r2SCAN meta-GGA gives Nb1 O2 [I41/a, No. 88] a bulk modulus B of 229 GPa. Experiment gives Nb1 O2 (distorted rutile (alpha), I41/a) a bulk modulus of 236 GPa (single crystal, ultrasonic measurements).
r²SCAN+U predicts that As1 Mn2 O5 [C2/c, No. 15] has a bulk modulus B of 108 GPa.
r2SCAN meta-GGA gives ZrPt3 [R-3m] a bulk modulus B of 241 GPa.
r2SCAN meta-GGA predicts that F4 O3 Ta1 V1 [Cc, No. 9] has a bulk modulus B of 12 GPa.
r2SCAN meta-GGA predicts that Al3 Pt2 Si1 [Pmma, No. 51] has a bulk modulus B of 153 GPa.
r²SCAN+U gives Mn6AlVO16 [Fmmm] a bulk modulus B of 246 GPa.
r2SCAN meta-GGA gives B3 C10 N3 [Cm, No. 8] a bulk modulus B of 138 GPa.
r2SCAN meta-GGA gives Mo1 Rh8 [P-6m2, No. 187] a bulk modulus B of 287 GPa.
r2SCAN meta-GGA gives Ti3Nb2Fe7 [P-3m1] a bulk modulus B of 148 GPa.
r²SCAN+rVV10 predicts that Fe2 N2 Nb1 [P-3, No. 147] has a bulk modulus B of 174 GPa.
r2SCAN meta-GGA gives Cu2 O5 Se1 [C2/c, No. 15] a bulk modulus B of 105 GPa.
r²SCAN+U predicts that Cu1 O3 Pr1 [Pnma, No. 62] has a bulk modulus B of 161 GPa.
DFT (PBEsol) gives C1 Sn2 V6 [P-3m1, No. 164] a bulk modulus B of 169 GPa.
r²SCAN+rVV10 predicts that F27 Ge4 N1 O2 Sc4 [P1, No. 1] has a bulk modulus B of 60 GPa.
r2SCAN meta-GGA predicts that W6Mn23 [P1] has a bulk modulus B of 97 GPa.
r²SCAN+rVV10 gives Bi1 Ga1 Mn2 Te4 Zn2 [Pmn21, No. 31] a bulk modulus B of 46 GPa.
r²SCAN+rVV10 predicts that 1T-TiSe2 [P-3m1, No. 164] has a bulk modulus B of 37 GPa.
r2SCAN meta-GGA gives Ba2SiTe4 [P21/m] a bulk modulus B of 23 GPa.
r2SCAN meta-GGA predicts that Al2 Ge1 S1 [I-42d, No. 122] has a bulk modulus B of 69 GPa.
r2SCAN meta-GGA predicts that Al6 Li1 Mn1 Rh4 [P-3m1, No. 164] has a bulk modulus B of 157 GPa.
r²SCAN+rVV10 gives Ag4 Cs1 K1 Se1 Te2 [C2/m, No. 12] a bulk modulus B of 28 GPa.
r2SCAN meta-GGA predicts that Ba1 O4 Pt3 [Pm-3n, No. 223] has a bulk modulus B of 184 GPa.
r2SCAN meta-GGA predicts that Ir2 Re1 Ru1 [Cmcm, No. 63] has a bulk modulus B of 385 GPa.
r2SCAN meta-GGA predicts that Ti2CrGe [F-43m] has a bulk modulus B of 119 GPa.
r2SCAN meta-GGA gives Li8 Rh1 S6 [R-3, No. 148] a bulk modulus B of 51 GPa.
r2SCAN meta-GGA gives Mg2 S4 Ti1 [Cmmm, No. 65] a bulk modulus B of 61 GPa.
r2SCAN meta-GGA gives B3 Co3 Ni4 [P63mc, No. 186] a bulk modulus B of 228 GPa.
r²SCAN+U gives Ca1 Fe3 O12 Ti4 [Im-3, No. 204] a bulk modulus B of 217 GPa.
r2SCAN meta-GGA gives B1 Co7 [Im-3m, No. 229] a bulk modulus B of 220 GPa.
r²SCAN+U predicts that Ca1 O7 V5 [P21, No. 4] has a bulk modulus B of 181 GPa.
r2SCAN meta-GGA predicts that Ag1 B3 Zr2 [P-3m1, No. 164] has a bulk modulus B of 167 GPa.
r²SCAN+U+rVV10 predicts that monoclinic wolframite-type CuWO4 has a bulk modulus B of 161 GPa. As measured, CuWO4 (triclinic cuproscheelite, P-1) has a bulk modulus of 139 GPa (high-pressure powder x-ray diffraction).